## BaPbTiSnO6 [P4/nmm]
DFT-PBE results
cell volume per atom: 13.5 Å^3/atom

## ordered Ge0.5Si0.5O2 [P321], (0001) plane strained biaxially by +2%, remaining dimensions unchanged
DFT-r2SCAN results
remark: doubtful
harmonic mean of the directional hole effective masses: 2.359 m_0

## Pb2HfTaO6 [P4/mmm]
DFT-PBEsol results
cell volume per atom: 13.6 Å^3/atom

## 6H-GeC [P63mc], started as P63mc
r²SCAN+D3(BJ) results
remark: doubtful: it includes the strain energy of another functional's geometry
formation energy per atom: 0.30 eV/atom

## Al4P2AsSb [Cm]
DFT-r2SCAN results
bulk modulus: 75 GPa

## MoAg6 [Fm-3m], uniaxially strained by -1.5% along [111]
MACE-MPA-0 (machine-learned potential) results
elastic strain energy: 1.533 meV/atom
tension-positive uniaxial stress: -1.669 GPa

## Ba2ZrPbO6 [P4/mmm]
DFT-PBE results
remark: doubtful
harmonic mean of the directional hole effective masses: 1.436 m_0

## MgO [F-43m], on the lattice of ZnO
DFT-PBEsol results
bulk modulus: 126 GPa
measured: unstrained MgO (B1 halite (rocksalt), Fm-3m): bulk modulus = 159.6 GPa (single crystal, single-crystal synchrotron XRD in diamond-anvil cell)

## TaVO4 [P-421m], spin polarisation off
r²SCAN+rVV10 results
remark: doubtful: it includes the strain energy of another functional's geometry
total energy referenced to the ferromagnetically initialised calculation: 993.6 meV per V atom

## Nb6CN5 [C2/m]
DFT-PBEsol results
formation energy per atom: -1.14 eV/atom

## Pd3Li [Pm-3m], on the lattice of Pd3Sn
PET-OMAD-S (machine-learned potential) results
bulk modulus: 65 GPa

## AgInSeS [I212121]
PET-OMat-S+D3(BJ) (machine-learned potential) results
cell volume per atom: 25.9 Å^3/atom

## zinc-blende ZnO, -0.5% biaxial strain parallel to (111)
LDA+U results
calculated VBM–CBM gap: 1.50 eV
measured: unstrained ZnO (zinc blende, F-43m): band gap = 3.27 eV

## PtSe [P63/mmc]
GFN1-xTB (tight binding) results
cell volume per atom: 19.8 Å^3/atom

## NaFeO2 (sodium ferrite) [C2/m], -1% biaxial strain parallel to (100)
WC+U results
net magnetic moment μ: 0.00 μB per atom
measured: unstrained NaFeO2 (R-3m): saturation moment per atom = 1.25 μB (in a saturating field, pulsed-field magnetization to 25 T)

## BAlAsSb [P3m1]
rSCAN results
formation energy per atom: 0.29 eV/atom

## K3SbS3 (potassium thioantimonite) [R3c]
PET-OMAD-S (machine-learned potential) results
formation energy per atom: -0.98 eV/atom

## RbNaS [P4/nmm]
DFT-PBEsol results
formation energy per atom: -1.09 eV/atom

## La2YLuO6 [P3m1], uniaxially strained by +0.5% along [0001]
HSE06@PBE results
calculated VBM–CBM gap: 6.00 eV

## ordered MoS1.5Se0.5, sheet
GFN1-xTB (tight binding) results
me*: 0.55 m_0

## ZrTa [P-3m1]
PBE+D3(BJ)-ATM+SOC results
density of electronic states g(E) within roughly 0.2 eV on either side of the Fermi level: 1.543 states/eV per atom
mean magnitude of the group velocity on the Fermi surface: 2.683 10⁵ m/s

## Ba4AlSn3 [Pmm2]
DFT-PBE results
unit-cell edge length a: 4.695 angstrom
b: 5.289 angstrom
cell length c: 12.81 angstrom
mass per unit volume: 4.866 g/cm3
average distance from each atom to its closest neighbor: 3.288 angstrom
shortest Sn–neighbor distance in the first coordination shell: 2.878 angstrom

## BaLiTeF [P4/nmm], -1.6% biaxial strain parallel to (110)
PET-MAD-S 1.6 (machine-learned potential) results
elastic strain energy: 2.570 meV/atom
avg. in-plane stress (+ = tension): -1.073 GPa

## Nb2Mo2Ge3Si5 [Amm2]
AM05 results
cell volume per atom: 14.3 Å^3/atom